Computed values

compound; symmetry; case; experiment; method; theoretical smallest direct gap [eV]
NaLaO2 (sodium lanthanum oxide); R-3m, rhombohedral; (11-20)-oriented surface, film thickness 7.3 Å; -; HSE06@PBE; 3.812
ScHO2; Cmc21, orthorhombic; -; -; rev-vdW-DF2; 4.397
ordered Mg0.75Zn0.25O (010); C2/m, monoclinic; film thickness 7.5 Å; -; DFT-PBEsol; 1.348
ordered Zr0.5Ti0.5O2; C2/m, monoclinic; -; Zr0.5Ti0.5O2 (alloy, Pbcn): band gap = 3.65 eV (diffuse reflectance at room temperature); DFT-PBEsol; 2.947
CoAs2; P21/c; (010) surface, 5.8 Å film; bulk CoAs2 (P21/c): band gap = 0.35 eV (thermal gap, approximate); DFT-PBE; 0.352
ordered GeS0.2Se0.2Te0.6; Cm, monoclinic; -; -; DFT-HSE06; 0.974
InSe (indium selenide); R3m, rhombohedral; two-dimensional crystal, 3 monolayers; bulk InSe (rhombohedral, R3m): smallest direct gap = 1.35 eV; TPSS; 0.991
AlBN2 (010); Cm, monoclinic; film thickness 4.1 Å; -; DFT (LDA); 1.392
BiSbSeTe2; C2/m, monoclinic; -; -; r2SCAN+D3(BJ); 0.365
ordered Sc0.5Al0.5N; P4/mmm, tetragonal; -; -; HSEsol; 1.730
CsSrCl3; Cmcm; (110) surface, 12.4 Å film; -; HSE06@PBE; 6.072
MgZnO2; R-3m; (10-10) surface, 5.2 Å film; MgZnO2 (alloy, P63mc): band gap = 4.5 eV (film); DFT-PBE; 0.616